DFT results

[MACE-MPA-0 (machine-learned potential)] Co5Ir (P4/mmm), -0.5% isotropic strain within the (001) plane: V/N = 11.6 Å³ per atom
[PBEsol] Cs2NiBrCl5 (I4mm), +1.2% isotropic strain within the (001) plane: V/N = 29.3 Å³ per atom
[optPBE-vdW] PbSn2Se3 (Immm), +2.25% isotropic strain within the (001) plane: V/N = 29.9 Å³ per atom
[PET-MAD-S 1.6 (machine-learned potential)] VNiAs (Pnma): V/N = 12.8 Å³ per atom
[r2SCAN] KHgN3O6 (R3): V/N = 14.5 Å³ per atom
[r2SCAN] Cd2SnS3 (P-3m1): V/N = 21.8 Å³ per atom
[Stillinger-Weber (force field)] Cd5SSeTe3 (R3m), R3m site ordering, fraction of unlike pairs = 14%: V/N = 30.7 Å³ per atom
[optB88-vdW] KZnBi (P4/nmm): V/N = 31.8 Å³ per atom
[PET-MAD-S 1.6 (machine-learned potential)] TiTa2Mo (P4/mmm): V/N = 17.3 Å³ per atom
[SevenNet-l3i5 (machine-learned potential)] PtNi4 (I4/mmm): V/N = 12.0 Å³ per atom
[HSE06+D3] AuAsS (Pca21), -1.5% biaxial strain in the (001) plane: V/N = 21.4 Å³ per atom
[PET-OMat-S (machine-learned potential)] KAgCl3 (R-3c), -0.8% isotropic strain within the (0001) plane: V/N = 26.3 Å³ per atom
[LDA] Pd2CuSn (P4/mmm): V/N = 14.7 Å³ per atom
[MACE-MPA-0 (machine-learned potential)] famatinite-type Cu3AsSe4, +1.5% isotropic strain within the (110) plane: V/N = 22.6 Å³ per atom
[r2SCAN] YWN3 (C2/c): V/N = 15.2 Å³ per atom
[GFN1-xTB (tight binding)] Pb4SnSe2Te3 (Imm2), +4.5% isotropic strain within the (010) plane: V/N = 29.9 Å³ per atom
[PBEsol] Ni2CoIn2 (P3m1): V/N = 15.3 Å³ per atom
[SevenNet-0 (machine-learned potential)] Cd5HgO6 (C2/m), -0.8% isotropic strain within the (001) plane: V/N = 13.8 Å³ per atom
[rev-vdW-DF2] BiAs2InSe2Te4 (Pm): V/N = 29.0 Å³ per atom
[rVV10] C6Cl4O2 (P21/c), +4.5% biaxial strain in the (001) plane: V/N = 17.0 Å³ per atom [observed: unstrained C6Cl4O2 (P21/c): volume = 17.01 Å³/atom (100 K, diffraction)]
[r2SCAN] CuWO3F2 (P21/m), at 16 GPa: V/N = 11.1 Å³ per atom
[r2SCAN] HfZr2Co9 (R-3m), -1% isotropic strain within the (0001) plane: V/N = 12.5 Å³ per atom
[PBE+U] K3MnZn2F9 (P6_3/mmc): V/N = 15.2 Å³ per atom
[HSE06] Pd3Ag6Sn2Bi (P3m1): V/N = 18.6 Å³ per atom